formula, space group, system, theory, remark, result, experiment
CuHg2AlS4, I-42m, -, DFT (r2SCAN), -, modulus of rigidity 21 GPa; Young's modulus (Y) 59 GPa, -
LiBa4CaSi8B4O28, Cm, -, PBE0, -, ΔH_f -2.9 eV/atom, -
Mg2Si2As3P, C2, -, DFT (r2SCAN), -, volume 23 Å³ per atom, -
Dy2TeS2, Pnma, -, DFT (r2SCAN), -, volume 24 Å³ per atom, -
Sc2GaTe, R-3m, -, r2SCAN+rVV10, -, modulus of rigidity 34 GPa; Young's modulus (Y) 89 GPa, -
CaZrMo(PO4)3(01-12), R3c, -, r2SCAN+U, -, surface energy σ 0.9 J m-2, -
calcium thiocyanate (Ca(SCN)2), C2/c, (100) facet, DFT (r2SCAN), -, electron affinity χ from a semilocal functional 2.97 eV; ionization potential (semilocal DFT) 6.83 eV, -
Tb2Co2Al, Immm, -, DFT (r2SCAN), 4f moments left out, maximum local magnetic moment 1.19 μ_B; net magnetization 0.00 T; abs(P(E_F)) 0.00 %; min(E_non-FM) − E_FM -11 meV per magnetic atom, "ordered moment 8.86 μB (for Tb, give or take 0.15, at 2 K, by neutron diffraction, on a polycrystal)"